Computed values

We ran BEEF-vdW on HfTa2Pt2S10 (C2/m) (remark: doubtful: it includes the strain energy of another functional's geometry) and found that its E_form is -0.84 eV/atom.
We ran rVV10 on C16H6F4N2O2 (P21/c) (at 2 GPa) and found that its V/N is 9.2 A^3/atom. In experiments on C16H6F4N2O2 (P21/c) at ambient pressure, the volume is 10.29 Å³/atom (100 K, diffraction).
When AlB4Sb3P2 (Fmm2, orthorhombic) is calculated with MACE-MPA-0 (machine-learned potential) (remark: doubtful: it includes the strain energy of another functional's geometry), the E_form is 0.57 eV/atom.
We ran DFT (LDA) on W2Mn4GeSi (P4/mmm, tetragonal) (remark: doubtful: it includes the strain energy of another functional's geometry) and found that its E_form is -0.18 eV/atom.
We ran r²SCAN+D3(BJ) on C16H11IO (P1, triclinic) and found that its V/N is 10.9 A^3/atom.
We ran PET-MAD-S 1.6+D3(BJ) (machine-learned potential) on C6H22Br4N2Sn (P-1, triclinic) and found that its lowest zone-center optical phonon frequency (negative if imaginary) is 34.80 1/cm.
When CaHfNb2O8 (I-4m2, tetragonal) is calculated with DFT-PBEsol, the electron band mass is 0.80 m0.
When BaSi4O9 (C2, monoclinic) (fixed PbSi4O9 cell) is calculated with DFT-PBEsol, the computed smallest direct gap is 4.845 eV.
When Co2Ni (P-3m1, trigonal) is calculated with MACE-MPA-0 (machine-learned potential) (remark: without LO-TO splitting), the maximum zone-center phonon frequency (no LO-TO splitting) is 237 1/cm.
When Ta2CoAl4 (Cm, monoclinic) is calculated with hybrid DFT (HSE06), the V/N is 15.5 A^3/atom.
We ran DFT-PBEsol on MgCdZn2O4 (Pm, monoclinic) (+2% (010) biaxial strain) (remark: doubtful: the k-mesh, or the interpolation on it, may be too coarse) and found that its total (electronic + ionic) dielectric constant is 10.4.
We ran r²SCAN+D3(BJ) on C9H7As3 (P-1) (at 4 GPa) (remark: without LO-TO splitting) and found that its maximum zone-center phonon frequency (no LO-TO splitting) is 3234 1/cm.
We ran MACE-MPA-0 (machine-learned potential) on AlMnPd6 (P4/mmm, tetragonal) and found that its bulk modulus B is 144 GPa.
When PtCoO2 delafossite (-2% [1-100] uniaxial strain) is calculated with DFT (r2SCAN), the strain averaged over the two transverse directions is 0.547 %.
We ran DFT (r2SCAN) on CuAgMgSiSe2Te2 (C2, monoclinic) and found that its V/N is 26.3 A^3/atom.
When Pt3NiGe4 (Pm, monoclinic) is calculated with DFT (LDA), the computed bandgap energy is 0.00 eV.